Q: What does r2SCAN give for a neutral S-on-W antisite (next to 5 S and 1 Se) in a sheet of W2MoS5Se (27-atom cell) (remark: doubtful)?
A: The ionization energy is 5.37 eV.

Q: What does PBEsol give for the (100) surface of polar orthorhombic O$_2$Zr (5.3 Å slab)?
A: The ionization energy is 7.36 eV.

Task: estimate the LDA result for a sheet of 1T-SnSe2 in P-3m1 (4 layers).
Answer: ionization energy 5.97 eV

Measurements on Sb2Se3 (orthorhombic, Pbnm setting, Pnma) find an ionisation energy of 5.13 eV ((100) face, XPS valence band edge and secondary electron cut-off).
Q: What does LDA give for a sheet of rhombohedral Sb$_2$Se$_3$ (2L)?
A: The ionization energy is 5.22 eV.

Task: estimate the PBE+D3 result for a sheet of SnHgSe$_2$ (tin mercury selenide) in Cm, monoclinic (4L).
Answer: ionization energy 5.38 eV

Task: estimate the PBE+D3(BJ) result for a sheet of Mo3WS4Se4 in R3m (1 layer) (remark: doubtful).
Answer: ionization energy 5.19 eV

As measured, O2Si (amorphous) has an ionisation energy of 9.4 eV.
Q: What does HSE06@PBE give for the (110) surface of O$_2$Si in C222$_1$, orthorhombic (4.4 Å slab)?
A: The ionization energy is 9.73 eV.

Q: What does PBE give for the (100) surface of InGaAlSb3 in Imm2 (8.9 Å film)?
A: The ionization energy is 4.63 eV.

Q: What does RPBE give for a (001) film of HfO$_2$ (hafnium oxide) (t ≈ 8 Å, outermost Hf atoms replaced with W)?
A: The ionization energy is 3.80 eV.

Q: What does r2SCAN give for the (100) surface of S$_2$Sc$_2$Se in I-4m2, tetragonal (5.7 Å slab)?
A: The ionization energy is 5.45 eV.

Q: What does PBEsol give for a (010) film of BaSnS2 (about 12 Å thick, with Ca for the outermost Ba)?
A: The ionization energy is 4.38 eV.

Task: estimate the PBEsol result for the (11-20) surface of Ba$_2$CaF$_6$ (barium calcium fluoride) in P-3m1, trigonal (4.2 Å slab).
Answer: ionization energy 6.86 eV

Task: estimate the r²SCAN+D3(BJ)-ATM result for Te substituting for S (site 4 of 4) in a sheet of Mo3S4Se2 (1 in 12) (remark: doubtful).
Answer: ionization energy 5.94 eV

Q: What does PBEsol give for the (11-20) surface of SnCdTe$_2$ (tin cadmium telluride) in R-3m, rhombohedral (4.4 Å slab)?
A: The ionization energy is 4.92 eV.

Task: estimate the r²SCAN+D3(BJ)-ATM result for a sheet of ordered Hf$_{0.5}$Zr$_{0.5}$SnS$_4$ in Pm, monoclinic (2L).
Answer: ionization energy 6.92 eV

Q: What does PBEsol+D3(BJ) give for the (11-20) surface of ordered InP$_{0.2}$As$_{0.2}$Sb$_{0.6}$ in R3m, rhombohedral (4.5 Å slab)?
A: The ionization energy is 4.93 eV.

In experiments on Bi2O2Se (I4/mmm), the ionisation energy is 5.1 eV (n-type, valence band level).
Task: estimate the LDA result for the (101) surface of Bi$_2$O$_2$Se in I4/mmm, tetragonal (3.7 Å slab).
Answer: ionization energy 5.38 eV

Q: What does PW91 give for a sheet of α-OPb (3L)?
A: The ionization energy is 4.22 eV.

Task: estimate the LAK result for the (100) surface of Ag2GeS3 in Cmc21 (17.5 Å film).
Answer: ionization energy 5.83 eV

Q: What does r2SCAN give for the (010) surface of Hg2ZnTe3 in Imm2 (13.8 Å film)?
A: The ionization energy is 5.17 eV.

Task: estimate the PBEsol result for the (11-20) surface of AlGaNP in P3m1, trigonal (5.3 Å slab).
Answer: ionization energy 5.43 eV

Q: What does PBE+D4 give for the (100) surface of Br$_4$Cd$_3$F$_2$ in I4/mmm, tetragonal (8.1 Å slab)?
A: The ionization energy is 7.33 eV.

Q: What does optB86b-vdW give for a sheet of InSbSeTe$_2$ in R3m, rhombohedral (2L) (remark: doubtful)?
A: The ionization energy is 5.43 eV.

When the (110) surface of ZnTe (F-43m) is measured, the ionisation energy is 5.76 eV ((110) face).
Q: What does PBEsol give for the (110) surface of ZnTe (zinc telluride) (4.3 Å slab)?
A: The ionization energy is 5.36 eV.

Q: What does HSE06@PBE give for the (100) surface of α-PbO2-type GeO$_2$ (4.3 Å slab)?
A: The ionization energy is 9.47 eV.

Task: estimate the PBE0 result for the (100) surface of ordered Al$_{0.5}$Ga$_{0.5}$N in P-4m2, tetragonal (7.9 Å slab).
Answer: ionization energy 6.62 eV

Task: estimate the LDA result for the (11-20) surface of K$_2$PtC$_2$ (potassium platinum carbide) in P-3m1, trigonal (7.6 Å slab).
Answer: ionization energy 2.68 eV

Task: estimate the HSE06@PBE result for the (11-20) surface of ordered In$_{0.5}$Ga$_{0.5}$N in P3m1, trigonal (8.3 Å slab).
Answer: ionization energy 6.07 eV

Q: What does PBEsol+D3(BJ) give for a sheet of ordered GaSe$_{0.625}$Te$_{0.375}$ (remark: doubtful)?
A: The ionization energy is 5.47 eV.

Task: estimate the PBE+D3(BJ) result for the (110) surface of SSeSn in Imma, orthorhombic (10.6 Å slab).
Answer: ionization energy 5.76 eV

Q: What does PBE give for the (010) surface of ordered Cd$_{0.25}$Hg$_{0.5}$Zn$_{0.25}$S in Cm, monoclinic (6.2 Å slab)?
A: The ionization energy is 5.80 eV.

Task: estimate the r2SCAN result for a sheet of PtSe2.
Answer: ionization energy 5.96 eV